Computed values

revTPSS predicts that Nb2CAs MAX phase has a lattice constant a of 3.311 Å and a c lattice constant of 11.934 Å. As measured, Nb2CAs (P63/mmc) has a = 3.322, c = 11.911 Å (293 K, powder XRD).
optB88-vdW gives zinc-blende ZnSe (F-43m) a bulk modulus of 58 GPa. As measured, ZnSe (F-43m) has a bulk modulus of 60 GPa (cubic ZnS type, mean cation polyhedral modulus, equals crystal's by symmetry).
revTPSS gives zinc manganite (I41/amd) (remark: without LO-TO splitting) a highest Γ-point phonon frequency of 658 cm⁻¹. As measured, it has a highest zone-centre phonon of 679 cm⁻¹ (tetragonal spinel, ceramic, 300 K, micro-Raman scattering).
HSE06, corrected for spin-orbit coupling predicts that Cs3Cu2I5 (Pnma) has a calculated minimum vertical gap between the valence and conduction bands of 3.55 eV. Experimentally, Cs3Cu2I5 (Pnma) has a band gap of 3.8 eV (single crystal).
HSE06+D3 gives elpasolite cesium silver antimony chloride a calculated band gap Eg of 2.16 eV.
BEEF-vdW gives HgCl2 (Pnma) (remark: it relaxed far from the starting structure) a volume per atom of 34.9 A^3/atom. Experiment gives it a volume of 27.37 Å³/atom (diffraction).
optB88-vdW predicts that K3Nb2AsSe11 (Cc) has a volume per atom of 27.9 A^3/atom. When K3Nb2AsSe11 (Cc) is measured, the volume is 27.76 Å³/atom (diffraction).
PBE0 gives green phase BaTm2CuO5 (remark: of the electrons alone, at long wavelengths) a refractive index of 2.04 and a double refraction of 0.0507.